DFT results

In the lab, CO2 (Pa-3) at ambient pressure shows a volume of 14.82 Å³/atom (150 K, diffraction). CO2 (Cmce) (at 0.5 GPa) was studied in r2SCAN+rVV10 (remark: doubtful), where its mean atomic volume equals 13 Å3/atom.
Experimentally, UPb (I41/amd) has a volume of 27.57 Å³/atom (diffraction). Within HSE, cubic UPb (Pm-3m) is found to have a mean atomic volume of 28 Å3/atom.
monoclinic PdAu2In6 (C2/m) (C2/m-ordered) was studied in GGA-PBEsol, where its mean atomic volume equals 22 Å3/atom.
In experiments on unstrained Ti (P63/mmc), the volume is 17.64 Å³/atom (diffraction). hexagonal Ti (P6/mmm) (uniaxial [0001] strain of -0.5%) was studied in GGA-PBEsol, where its mean atomic volume equals 16 Å3/atom.
Within SevenNet-0 (machine-learned potential), rhombohedral Tl3TeO3F3 (R3) (remark: doubtful: it relaxed to a cell whose proportions differ from the given one's by over 8%) is found to have a mean atomic volume of 20 Å3/atom.
Measurements on Pd3Sn (Pm-3m) find a volume of 15.71 Å³/atom (diffraction). cubic Pd3Sn (Fm-3m) was studied in BEEF-vdW, where its mean atomic volume equals 17 Å3/atom.
Within r²SCAN, monoclinic ordered Hf0.625Zr0.375N (P2/m) is found to have a mean atomic volume of 12 Å3/atom.
Within PET-MAD-S 1.6 (machine-learned potential), tetragonal HfZr2Ag (P4/mmm) ((110) in-plane biaxial strain of +1%) is found to have a mean atomic volume of 22 Å3/atom.